Simulation summary

Compound, Space group, System, expt., Method, Remark, Atomic volume [Å³ per atom]
CaMgPtGe2, I-4m2, -, -, r2SCAN+SOC, -, 19.2
Hf4C3N, Pm-3m, -, -, GGA-PBEsol, -, 12.0
CdHgS2, I-42d, +1% (100) biaxial strain, -, Stillinger-Weber (force field), -, 25.2
Sr2Fe2OS2Cl2, I4/mmm, -, -, GGA-PBEsol, -, 18.5
cadmium(II) selenide (CdSe), P42/mnm, -, CdSe (P63mc): volume = 28.05 Å³/atom (diffraction), GGA-PBEsol, -, 29.6
BaSr2Cu, P4mm, -, -, GGA-PBEsol, -, 38.8
Hf3Si2, P4/mbm, -, -, AM05, -, 17.5
TiTaRuAl, Pmmm, -, -, PET-MAD-S 1.6 (machine-learned potential), doubtful: it relaxed to a cell whose proportions differ from the given one's by over 8%, 15.3
BaWSe4, I41/amd, -, -, r²SCAN, -, 36.6
TaNbSi3C5, P3m1, -, -, PET-OMat-S (machine-learned potential), -, 12.1
Cu2SnTe3, Imm2, +3% (010) biaxial strain, -, HSE, -, 30.2
Ga5B3Sb8, R3m, -, -, PET-MAD-S 1.6 (machine-learned potential), -, 24.6
Ta2CoRu5, I4/mmm, external pressure of 3 GPa, -, MACE-MPA-0 (machine-learned potential), -, 14.4
A15 vanadium-gallium, -, -3% (001) biaxial strain, -, PET-MAD-S 1.6 (machine-learned potential), -, 13.2
La2N, P-3m1, -, -, HSE, -, 26.5
ZnIn2S2Se2, P1, -, -, r²SCAN, -, 25.8
Pt3In, R-3m, -, Pt3In (Pm-3m): volume = 15.86 Å³/atom (diffraction), HSE, -, 16.1
Ba7SrO8, P-6m2, -, -, PBEsol+D3(BJ), -, 19.1
AlB5N6, P3m1, external pressure of 2.5 GPa, -, PET-OMat-S (machine-learned potential), -, 6.7
Be6ZnS2Se5, R3m, -, -, GGA-PBEsol, -, 16.8
SnGe, F-43m, external pressure of 0.5 GPa, -, GFN1-xTB (tight binding), -, 28.1
Ce2Ru2Zn, Immm, -, -, MACE-MPA-0 (machine-learned potential), -, 20.1
Ti4GaSiC2, P-6m2, -, -, r²SCAN, -, 13.2
Mn2Fe4Al3In3, I4/mmm, -, -, GGA-PBEsol, doubtful: it relaxed to a cell whose proportions differ from the given one's by over 8%, 14.0
CrAl3Ga, R-3m, -, -, GGA-PBEsol, -, 17.8
Cu2CdSiSeTe3, Cm, -, -, r²SCAN, -, 26.5
Zn2Al, P-3m1, -, -, GGA-PBEsol, -, 14.9
GaAl3As3Sb, P3m1, -2.4% (0001) biaxial strain, -, MS2, -, 23.6
Sr3GaO, Pm-3m, -, -, TM, -, 26.6
CaRh2GaGe, I4mm, -, -, r²SCAN, -, 18.0
AgIr7, P4/mmm, -0.5% (110) biaxial strain, -, PET-OMat-S (machine-learned potential), -, 14.8
Al2Se5, I4/m, -0.5% (001) biaxial strain, -, r²SCAN, -, 25.0